First-principles data

r2SCAN+rVV10 gives CuSiO3 (copper(II) metasilicate) [Pmma] a compression modulus of 62 GPa.
DFT (PBE) predicts that AlOBr (aluminum oxide bromide) [Pca21] has a ρ_calc of 2.98 g/cm^3, a decomposition energy ΔE_d (compound minus competing phases) of -5 meV atom⁻¹ and a cohesive energy of 4.80 eV atom⁻¹.
r2SCAN meta-GGA predicts that Zr3O4S2 [I4/mmm] has a Debye velocity v_D of 4.72 km s⁻¹, a longitudinal sound velocity along the fastest direction of 8.27 km s⁻¹, a slowest speed of sound in any crystal direction of 3.77 km s⁻¹, a longitudinal acoustic impedance of the polycrystalline aggregate of 44.1 MRayl and a minimum lattice thermal conductivity at 300 K (Cahill model) of 1.28 W/(m K).
DFT (PBE) gives LaMnSi2 [Cmcm] a net magnetization of 0.47 μ_B/atom. In experiments on it, the saturation moment per atom is 0.45 μB (powder, 4.2 K, magnetisation extrapolated to infinite field).